Simulation summary

| Formula | Space group | Case | Theory | Calculated band gap [eV] | observed |
|---|---|---|---|---|---|
| SbB2As3 | P-3m1 | - | HSE06 hybrid DFT | 0.00 | - |
| Ge4N4OS | Cm | +2% uniaxial strain along [010] | PBE+D3 | 2.64 | - |
| vanadium niobium sulfide VNbS4 | Pmma | - | HSE06 hybrid DFT | 0.00 | - |
| Li2ThN2 | P-3 | at 6 GPa | HSE06+D4 | 3.19 | - |
| magnesium cadmium zinc oxide MgCdZn2O4 | P3m1 | - | mBJ | 1.84 | - |
| W4SSe7 | P3m1 | -2% biaxial strain in the (0001) plane | HSE06@PBE | 1.20 | - |
| strontium zirconium titanium oxide Sr2ZrTiO6 | P4/mmm | - | HSE06 hybrid DFT | 3.82 | - |
| Mg3ZnO4 | Imm2 | -2% uniaxial strain along [100] | rSCAN | 3.01 | - |
| high quartz (silicon(IV) oxide) | - | - | r2SCAN+D3(BJ) | 6.21 | SiO2 (P3221): optical gap = 9.65 eV (low-loss EELS onset) |
| gallium aluminum nitride GaAl2N3 | P3m1 | - | DFT (PBE) | 2.83 | GaAl2N3 (alloy, P63mc): band gap = 4.87 eV (film, optical transmittance and reflectance) |
| zinc-blende yttrium(III) nitride | - | - | DFT (PBEsol) | 2.04 | YN (Fm-3m): band gap = 1.5 eV |
| InLiO | P4/mmm | -2.25% biaxial strain in the (001) plane | DFT-LDA | 0.00 | - |
| CaH12O6Br2 | P321 | uniaxial strain ∥ [0001]: +1% | HSE06@PBE | 5.52 | - |
| Ni2NBr | P3m1 | - | PW91 | 0.00 | - |
| GeSi9 | Cm | -1% uniaxial strain along [010] | HSE06@PBE | 1.06 | - |
| NbSe2 (niobium(IV) selenide) | I41/amd | - | DFT (PBE) | 0.00 | NbSe2 (P63/mmc): band gap = 0 eV (a metal, no gap) |
| Mg3ZnS2Se2 | I4/mmm | - | LAK | 0.83 | - |
| magnesium lutetium oxide MgLu2O4 | I4/mmm | - | WC | 3.21 | - |
| barium strontium hafnium oxide BaSrHf2O6 | P4/mmm | - | revPBE | 3.71 | - |
| Cd3STe2 | I-4m2 | - | B3LYP | 1.57 | - |
| Mg4Se3Te | P3m1 | - | DFT (PBE) | 1.66 | - |
| Al2PAs | P3m1 | uniaxial strain ∥ [0001]: -2% | HSE06@PBE | 2.33 | - |
| cubic barium zirconium oxide | Pm-3m | under 4 GPa | DFT (PBE) | 3.21 | BaZrO3 (cubic perovskite, Pm-3m) at ambient pressure: band gap = 5.3 eV |
| InCl (indium monochloride) | Pm-3m | - | GW (G0W0 from PBE) | 2.14 | - |